Computed values

Q: What does HSE06 give for delafossite CoO2Pt?
A: The calculated band gap is 0.00 eV.
Experimentally, it has a band gap of 0 eV (delafossite 3R, metallic, no gap).

Task: estimate the HSE06 result for YScC3N6 (space group Cm) (1 + 1 superlattice).
Answer: calculated band gap 3.24 eV

Q: What does HSE06+D3(BJ) give for laitakarite (Bi4SSe2)?
A: The calculated band gap is 0.00 eV.

Task: estimate the GLLB-SC result for Cd3SSeTe4Zn3 (space group #6) (1:1 superlattice).
Answer: calculated band gap 0.82 eV

Task: estimate the HSE06 result for Mg5Y (space group Cmmm).
Answer: calculated band gap 0.00 eV

Q: What does SOGGA11-X give for Ca2O6SiZr (space group #123) (2:2 superlattice)?
A: The calculated band gap is 7.46 eV.

Task: estimate the M05 result for LiAuS (space group Cmcm).
Answer: calculated band gap 2.91 eV

Task: estimate the r2SCAN0 result for GaInO8V2 (space group #3) (1:1 superlattice).
Answer: calculated band gap 3.95 eV

Q: What does PBEsol give for CsCl-type LiMg?
A: The calculated band gap is 0.00 eV.

Task: estimate the HSE12 result for MgPb2Se4Sn (space group #12).
Answer: calculated band gap 0.88 eV

Task: estimate the r2SCAN result for CoNiSi2 (space group #11) (1:1 superlattice).
Answer: calculated band gap 0.00 eV

Task: estimate the PBEsol result for AlBaHSn (space group #156).
Answer: calculated band gap 0.68 eV

Task: estimate the PBEsol result for InPbTi4 (space group #12) (2:2 superlattice).
Answer: calculated band gap 0.00 eV

Task: estimate the r2SCAN result for Fe3CoPdPt (space group P2/m) (1 + 1 superlattice).
Answer: calculated band gap 0.00 eV

Q: What does r2SCAN give for HfInN2 (space group P4/nmm) (2 + 2 superlattice)?
A: The calculated band gap is 0.00 eV.

Q: What does SG4 give for Ba4GeP (space group P4/mmm)?
A: The calculated band gap is 0.00 eV.